Simulation summary

Q: What does vdW-DF-cx give for a free-standing 2D crystal of ordered W$_{0.5}$Mo$_{0.5}$O$_{3}$ (remark: doubtful)?
A: The electron affinity (EA) is 8.03 eV.

Q: What does MACE-MPA-0 (machine-learned potential) give for ordered Sn$_{0.3}$Ge$_{0.4}$Si$_{0.3}$ [Cm] ((001) biaxial strain, ε = -1%)?
A: The energy difference ΔE with respect to the unstrained lattice is 1.370 meV atom⁻¹ and the average in-plane stress (tensile positive) is -0.867 GPa.

Task: estimate the PBEsol result for MgTe [F-43m].
Answer: bulk modulus B$_{0}$ 36 GPa

Task: estimate the PBE result for ZnCdSn2O6 [R3] (+3.6% uniaxial strain along [0001], other dimensions held).
Answer: calculated band gap 1.04 eV

Q: What does r2SCAN+rVV10 give for Ge$_{2}$SbGaTe$_{5}$ [P3m1]?
A: The ΔH$_{f}$ is -0.10 eV per atom.

Q: What does GFN1-xTB (tight binding) give for LiPt$_{7}$ [Fm-3m]?
A: The volume per atom is 15.6 Å^3/atom.
In the lab, it shows a volume of 14.41 Å³/atom (diffraction).

Task: estimate the PBEsol result for MnFeAs [P4/nmm] (+3% uniaxial strain along [110]).
Answer: DOS within ~0.4 eV of E$_{F}$ 0.759 states/eV per atom and max. atomic spin moment m$_{s}$ 3.207 μ_B
Experiment gives unstrained MnFeAs (P4/nmm) an ordered moment of 3.6 μB (for Mn, neutron diffraction).

Task: estimate the PBEsol result for alpha-LiAlO$_{2}$ (under biaxial strain of +2.4% in the (0001) plane, other dimensions fixed).
Answer: mean nearest-neighbor separation 1.991 Å, shortest O–neighbor distance in the first coordination shell 1.941 Å and longest O bond length in the first coordination shell 2.140 Å